DFT results

NdGa3 (Pm-3m), -1.6% biaxial strain in the (001) plane
functional: WC
electronic DOS in a window of about ±0.4 eV centered on the Fermi energy: 1.437 states/eV per atom
maximum site-projected spin moment: 3.178 μB

In₄AsPSb₂ (Pm), -2% uniaxial strain along [100]
functional: PBE
mean atomic volume: 31.8 Å³/atom

ZnInAlO₄ (Imma), +3.38% shear strain between [100] and [001]
functional: PBE
remark: doubtful
reciprocal of the direction-averaged inverse hole effective mass: 1.585 m_e

MnFeNi (Cm)
functional: vdW-DF
net magnetization: 0.00 Bohr magnetons per atom

K₅NaTe₃ (P-62m)
functional: PBE
remark: without LO-TO splitting
highest phonon wavenumber at q = 0 (without LO–TO splitting): 214 cm^-1

OsRuAl₄ (C2/m)
functional: LDA
computed energy band gap: 0.00 eV

GeSn₂ (P-3m1), at 1.5 GPa
functional: PBEsol
electronic DOS in a window of about ±0.2 eV centered on the Fermi energy: 0.102 states/eV per atom

TiWZrC2 (R3m)
functional: PET-OMat-S (machine-learned potential)
ΔE_f: -0.60 eV per atom

Li₂Ga₂Se₃S (Cm), +1% biaxial strain in the (001) plane
functional: PBEsol
total energy per atom referenced to zero strain: 0.624 meV/atom
mean in-plane stress σ_∥ (positive = tensile): 0.509 GPa

Pb2TiSnO6 (P4mm), -3.6% uniaxial strain along [001]
functional: LDA
mean lateral strain ε_lat: 0.907 %

CdPbS₂ (P-4m2), on the lattice of CdHgS2
functional: LDA
wavenumber of the lowest-lying optical phonon at the Brillouin zone centre (negative if imaginary): -60.06 cm^-1

IrSn₂ (Fm-3m), at 2 GPa
functional: PBE
mean atomic volume: 22.1 Å³/atom
experiment: IrSn2 (Fm-3m) at ambient pressure: volume = 21.22 Å³/atom (diffraction)

CaAl2 (I4/mmm)
functional: PET-OMAD-S (machine-learned potential)
elastic modulus C44: 35.41 GPa

CdNiO₂ (P3m1)
functional: PBEsol
electronic DOS in a window of about ±0.2 eV centered on the Fermi energy: 0.541 states/eV per atom
⟨v_F⟩: 1.718 10⁵ m/s
degree of spin polarisation around E_F: -84.77 %
maximum site-projected spin moment: 1.518 μB

CuCrAsBr (R3m)
functional: RPBE
remark: doubtful: it includes the strain energy of another functional's geometry
ΔE_f: -0.06 eV per atom

HfZr₂Ti₂N₅ (I4/mmm), +2.4% biaxial strain in the (110) plane
functional: SevenNet-0 (machine-learned potential)
total energy per atom referenced to zero strain: 20.64 meV/atom
mean in-plane stress σ_∥ (positive = tensile): 11.48 GPa